PBEsol predicts that orthorhombic tungsten(VI) oxide (Cmcm) (-3% uniaxial deformation along [100], cell otherwise fixed) has a computed lowest direct bandgap of 1.402 eV. When unstrained WO3 (P21/c) is measured, the smallest direct gap is 3.5 eV (direct optical gap, photoelectrochemical). PBEsol gives AgPt (P-6m2) (on the lattice of AgAl) a bulk resistivity × MFP, basal plane of 7.428 10⁻¹⁶ Ω m² and a c-axis resistivity–mean free path product of 23.39 10⁻¹⁶ Ω m². LDA predicts that tetragonal CsPbBrCl2 (P4/mmm) (-1% (100) biaxial strain) has an effective mass of electrons of 0.16 m_0. PBEsol predicts that tetragonal NbZrO4 (P-4m2) has a volume per atom of 11 Å^3/atom. PBEsol predicts that tetragonal Ni2AsBr (P-4m2) has a lowest optical-branch frequency at the BZ center (negative for an imaginary mode) of 93.07 cm-1. SevenNet-l3i5 (machine-learned potential) gives monoclinic W2Mo5 (C2/m) (under uniaxial strain of -1.5% in the [001] direction) a volume per atom of 16 Å^3/atom. PBEsol predicts that K2SbNbS6 (P4/m) (at 6 GPa) has a density of states N(E) averaged over approximately EF ± 0.2 eV of 0.428 states/eV per atom. PBEsol gives NbCrSe2 (P-6m2) (+2% biaxial strain in the (10-10) plane) (remark: not the ground state; doubtful) a magnetization M of 1.1 μB/atom. vdW-DF2 gives CsTlF3 (Fm-3m) a volume per atom of 24 Å^3/atom. r²SCAN gives ScInN2 (P4/mmm) (+2% uniaxial strain along [001]) a lowest optical-branch frequency at the BZ center (negative for an imaginary mode) of 158.2 cm-1. revTPSS predicts that rhombohedral Na2HCl (R-3m) has an effective mass of electrons of 0.54 m_0. r²SCAN predicts that cubic strontium molybdate(IV) (Pm-3m) has a density of states N(E) averaged over approximately EF ± 0.2 eV of 0.372 states/eV per atom. PBEsol predicts that cubic Ti3Sn (Fm-3m) (remark: without LO-TO splitting) has a highest Γ-point phonon frequency of 249 cm-1. PBEsol predicts that tetragonal Na5Cl4Br (I4/mmm) has a lowest optical-branch frequency at the BZ center (negative for an imaginary mode) of 42.52 cm-1 and an average ε∞ of 2.639. LDA gives tetragonal KLaTi2O6 (P4/mmm) (+3% (100) biaxial strain) a strain energy Es of 24.43 meV per atom and a ⟨σ∥⟩ (tension positive) of 10.98 GPa. MACE-MPA-0 (machine-learned potential) predicts that Na2H2AsI (Pm) (remark: doubtful: it relaxed to a cell whose proportions differ from the given one's by over 8%) has an enthalpy of formation of -0.5 eV atom⁻¹. PET-OMAD-S+D3(BJ) (machine-learned potential) gives hexagonal Sc5AlN6 (P-6m2) a volume per atom of 12 Å^3/atom. PBEsol gives CdFeOS (R3m) a ρ_calc of 6.445 g cm⁻³, a mean nearest-neighbour (NN) spacing of 2.300 Å, a unit cell dimension a of 3.282 Å, a cell length c of 17.92 Å and a mean distance d_avg of the 3 nearest atoms from the Cd site of 2.361 Å. SevenNet-l3i5 (machine-learned potential) gives rhombohedral ScBi2TiO6 (R3) a B0 of 54 GPa. PET-OMAD-S (machine-learned potential) predicts that trigonal TaNbC (P3m1) (under uniaxial strain of +2.4% in the [1-100] direction) has a volume per atom of 14 Å^3/atom. PBE predicts that tetragonal Pt2CuAl (P4/mmm) has a density of states N(E) averaged over approximately EF ± 0.2 eV of 0.197 states/eV per atom, a Fermi velocity averaged over the Fermi surface of 5.897 10⁵ m/s, a direction-averaged Drude plasma frequency of 4.061 eV, a free-carrier plasma energy in the ab plane of 3.553 eV, a Drude plasma energy ħω_p along the c axis of 4.921 eV and a ρ0λ averaged over transport directions of 21.73 10⁻¹⁶ Ω m². r²SCAN gives rhombohedral bismuth chromite (R32) an effective mass of electrons of 1.29 m_0. PET-OMat-S (machine-learned potential) gives NiCu2Zn (P4/mmm) a volume per atom of 12 Å^3/atom. As measured, it has a volume of 12.01 Å³/atom (diffraction). PET-OMAD-S (machine-learned potential) gives orthorhombic Pb2SSe (Pmm2) a volume per atom of 27 Å^3/atom. GFN1-xTB (tight binding) gives rhombohedral molybdenum disulphide (ε_biax = +2.25% in the (0001) plane, all other strains zero) (remark: doubtful: it relaxed to a cell whose proportions differ from the given one's by over 8%) a lowest optical-branch frequency at the BZ center (negative for an imaginary mode) of 228.8 cm-1. SevenNet-l3i5 (machine-learned potential) gives BaCaHf2O6 (Pm) a Hill shear modulus of 37.55 GPa, an E_VRH of 103.6 GPa, a polycrystalline Poisson's ratio ν (Hill average) of 0.380, a longitudinal acoustic velocity (polycrystalline average) of 5.173 km/s, an isotropic aggregate VS of 2.279 km/s and an elastic Debye temperature θD of 314.3 K. PBEsol predicts that h-ScN (P63/mmc) (remark: doubtful) has an ε(0) of 34. Measurements on ScN (Fm-3m) find a static permittivity of 29.5 (film, spectroscopic ellipsometry). LAK predicts that monoclinic Ba2LaNbO6 (C2/m) (-1.5% (010) biaxial strain) has a computed lowest direct bandgap of 3.882 eV. r²SCAN gives rhombohedral HgPbO3 (R32) (+2% (0001) biaxial strain) an ε⊥ (normal to the (0001) plane) of -2.284 %. PBEsol+D3 gives Ag2BiPS4 (C2/m) (remark: doubtful: it includes the strain energy of another functional's geometry) an enthalpy of formation of -0.2 eV atom⁻¹. PET-OMat-S (machine-learned potential) predicts that tetragonal CoIr (P4/mmm) has a volume per atom of 13 Å^3/atom. r²SCAN gives Zr5CuSn3 (P63/mcm) (+1.5% uniaxial strain along [0001]) a ⟨ε⊥⟩ of -0.274 %.